First-principles data

Experimentally, Sc2S3 (Fddd) has an optical gap of 2.53 eV (at an unstated temperature, by diffuse reflectance, on a powder). Calculations on Sc2S3 [C2/m] with EV93 yield a calculated bandgap energy of 1.31 eV.
With DFT-PBEsol, we obtain for LiInC [#216] a lowest q = 0 optical phonon frequency ν_opt (minus sign if imaginary) of 382.1 1/cm.
Calculations on Ca6Pb2NF [Fm-3m] with mBEEF yield a conduction-band effective mass of 0.08 m_e.
Calculations on CuIn4AlSe8 [P-42m] with PBEsol+D3(BJ) yield a calculated direct gap E_g,dir of 0.307 eV.
Calculations on Cs2AgBiCl6 double perovskite [Fm-3m] with DFT (r2SCAN) yield a lowest q = 0 optical phonon frequency ν_opt (minus sign if imaginary) of 14.68 1/cm.
Measurements on Cu2O (Pn-3m) at ambient pressure find a band gap of 2.0 eV (bulk). With hybrid DFT (HSE06), we obtain for cuprite (Cu2O) (8 GPa) a calculated direct gap E_g,dir of 2.140 eV.
With hybrid DFT (HSE06), we obtain for Pd4GeSi [#99] (in the Ni4GeSi lattice) a calculated bandgap energy of 0.00 eV.
Calculations on MgAg2SnS4 [#111] with DFT (r2SCAN) yield a formation energy from the elements of -0.66 eV per atom.
Calculations on Co3N [P6322] (+0.75% uniaxial strain along [0001]) with rMGGAC yield a DOS within ~0.2 eV of E_F of 0.848 states/eV per atom, an electron spin polarization in an energy window around E_F of -72.46 % and a max. atomic spin moment m_s of 1.390 Bohr magnetons.
With hybrid DFT (HSE06), we obtain for CaTaO3 [Imma] a cell volume per atom of 12.3 Å3/atom.
With DFT-PBEsol, we obtain for GaAl5PAs5 [P3m1] (+2.4% biaxial strain in the (0001) plane) a lowest q = 0 optical phonon frequency ν_opt (minus sign if imaginary) of 42.15 1/cm.
Calculations on Sc6As3TeSe2 [C2/m] with TM yield a calculated bandgap energy of 0.00 eV.
With EAM (force field), we obtain for AlMoPt6 [P4/mmm] a Voigt–Reuss–Hill shear modulus of 53.89 GPa, an E_VRH of 150.2 GPa, a c11 of 281.1 GPa, a c12 of 208.8 GPa, a c13 of 213.4 GPa and a c33 of 290.1 GPa.
With GAM, we obtain for ZnPbSn2P3Sb [#1] (-0.5% isotropic strain within the (100) plane) a calculated bandgap energy of 0.19 eV.
Calculations on MgHg3S4 [#156] (sheared by +2.25% between the [1-100] and [0001] axes) with DFT-PBEsol yield a lowest q = 0 optical phonon frequency ν_opt (minus sign if imaginary) of 22.24 1/cm.
Calculations on L12 NiPt3 [#221] with hybrid DFT (HSE06) (remark: doubtful: the run may have ended in a false, metastable or unconverged electronic or spin state) yield a DOS within ~0.2 eV of E_F of 0.744 states/eV per atom, an electron spin polarization in an energy window around E_F of -43.38 % and a max. atomic spin moment m_s of 1.328 Bohr magnetons.
Calculations on GaAlN2 [#10] with hybrid DFT (HSE06) yield a calculated bandgap energy of 3.15 eV.
Calculations on ZrNbW2N4 [Pmm2] with DFT (r2SCAN) yield an electrical resistivity at 300 K of 40.6 μΩ·cm.
Calculations on MoW3 [Immm] (+1% biaxial strain in the (010) plane) with SCAN+rVV10 yield a cell volume per atom of 15.8 Å3/atom.
With DFT-PBEsol, we obtain for YPtAuAg [#22] an a-axis lattice constant of 5.848 angstrom, a b lattice parameter of 5.853 angstrom, a cell parameter along the c axis of 8.473 angstrom, a density ρ of 13.48 g cm⁻³, a mean nearest-neighbor separation of 2.924 angstrom and an average distance from Pt to its 12 nearest neighbors of 2.949 angstrom.
With DFT (r2SCAN), we obtain for MgYCu2Ga2 [#164] a density ρ of 6.056 g cm⁻³, a mean nearest-neighbor separation of 2.602 angstrom, an a-axis lattice constant of 4.213 angstrom, a cell parameter along the c axis of 6.775 angstrom and a Cu-site bond length averaged over the 7 nearest neighbours of 2.636 angstrom.
With DFT (r2SCAN), we obtain for Al2Si2SO5 [Cm] (remark: doubtful) a conduction-band effective mass of 1.16 m_e.
Calculations on LaAlSb2S6 [#160] with PET-OMAD-S+D3(BJ) (machine-learned potential) yield a Voigt–Reuss–Hill shear modulus of 7.46 GPa, an E_VRH of 21.25 GPa, a c11 of 70.11 GPa, a c12 of 66.15 GPa, a c13 of 26.36 GPa and a c33 of 59.52 GPa.
With DFT (r2SCAN), we obtain for Ta2Nb2AsSb3 [Pmm2] a lowest q = 0 optical phonon frequency ν_opt (minus sign if imaginary) of 52.00 1/cm.